Formula, Space group, Case, Method, Remark, Result, experimental value
rhombohedral Li2HfS3, "R-3, #148", -, r²SCAN+rVV10, -, average volume per atom 17.5 Å³/atom, -
GdNiO3, R-3c, -, r2SCAN, the magnetic order is undecided, largest atom-resolved magnetic moment 6.86 μB; J_s 1.76 T; Fermi-level spin polarization magnitude 100 %; energy change from FM to the most stable non-FM ordering 2 meV per magnetic atom, "GdNiO3 (Pnma): saturation moment per atom 1.5 μB (powder, in a saturating field, 2 K, magnetization to 14 T)"
skutterudite IrP3, "Im-3, #204", -, r2SCAN, -, density ρ 7.28 g/cm3; energy above the convex hull of competing phases -125 meV atom⁻¹; crystal binding energy relative to isolated atoms 5.07 eV per atom, density 7.36 g/cm³ (skutterudite)
Nb5B3C, Cmcm, -, "r²SCAN, from the elastic constants", -, polycrystalline longitudinal sound velocity 7.63 km s⁻¹; polycrystalline transverse sound velocity 4.31 km s⁻¹; Θ_D (elastic) 614 K, -
tetragonal Li3AsSe4, "I-42m, #121", -, r2SCAN, -, net magnetization 0.00 Bohr magnetons per atom, -
rhombohedral PTeI, "R3m, #160", -, HSE06+D3, -, average volume per atom 27.7 Å³/atom, -
tetragonal MgGa2Br8, "I-4m2, #119", -, r²SCAN+rVV10, -, net magnetization 0.00 Bohr magnetons per atom, -
TbNi2Sn2, P4/nmm, -, r2SCAN, 4f moments left out, net magnetization 0.00 Bohr magnetons per atom, -
tetragonal Ba2HgZnN2, "I4/mmm, #139", -, r2SCAN, -, E_f -0.04 eV per atom, -
rhombohedral Ni3Pb2S2, "R-3m, #166", -, r2SCAN, -, density ρ 8.73 g/cm3; energy above the convex hull of competing phases 4 meV atom⁻¹; crystal binding energy relative to isolated atoms 4.02 eV per atom; density of states at the Fermi energy 0.46 per eV per atom, "density 8.867 g/cm³ (β, shandite, X-ray)"
RbTl3Br4, Pm-3m, gap: HSE06, the Bethe-Salpeter equation (on r²SCAN's bands), -, E_b^BSE (lowest singlet exciton) 0.215 eV; energy separation from S_1 to the first bright excitonic state 0.000 meV, -
Li2MnO2, P-3m1, -, r2SCAN, -, net magnetization 0.00 Bohr magnetons per atom, -